Calculated properties

Calculations on trigonal Th2HfTe6 [P-31m, #162] with r2SCAN+rVV10 yield a volume of 37 Å³ per atom. With DFT-PBE, we obtain for LuTiTaO6 [P21] a volume of 12 Å³ per atom. With r2SCAN+rVV10, we obtain for K2CuRhBr6 [Fm-3m] a volume of 26 Å³ per atom. With DFT-r2SCAN, we obtain for orthorhombic SrCr2Se4 [Imma, #74] a volume of 24 Å³ per atom. With DFT-r2SCAN, we obtain for orthorhombic TiMoGe [Pnma, #62] a volume of 16 Å³ per atom. Calculations on CaFe3Ti4O12 [Im-3] with r2SCAN+U yield a volume of 10 Å³ per atom. Calculations on monoclinic Cu2CrF9 [C2/c, #15] with r2SCAN+U yield a volume of 11 Å³ per atom. With r2SCAN+D4, we obtain for hexagonal germanium diiodide [P6_3mc, #186] a volume of 36 Å³ per atom. When GeI2 (P-6m2) is measured, the volume is 32.94 Å³/atom (diffraction). Calculations on Ba2BiTaO6 [R-3] with r2SCAN+rVV10 yield a volume of 16 Å³ per atom. With r2SCAN+rVV10, we obtain for PtIF [Pc] a volume of 21 Å³ per atom. With DFT-r2SCAN, we obtain for monoclinic NaOs2Cl6 [C2/m, #12] a volume of 22 Å³ per atom. With DFT-r2SCAN, we obtain for orthorhombic Ca2VN3 [Cmcm, #63] a volume of 13 Å³ per atom. Measurements on Ca2VN3 (C2/c) find a volume of 14.09 Å³/atom (293 K, diffraction). Calculations on CrReF7 [I4mm] with r2SCAN+U yield a volume of 13 Å³ per atom. Calculations on tetragonal Rb2PtI5 [P4/mmm, #123] with r2SCAN+rVV10 yield a volume of 42 Å³ per atom. With DFT-r2SCAN, we obtain for Ta2Ni3Ir2Pt [Pm] a volume of 14 Å³ per atom. With r2SCAN+U, we obtain for triclinic Li8Ni15Sn4O27 [P1, #1] a volume of 10 Å³ per atom.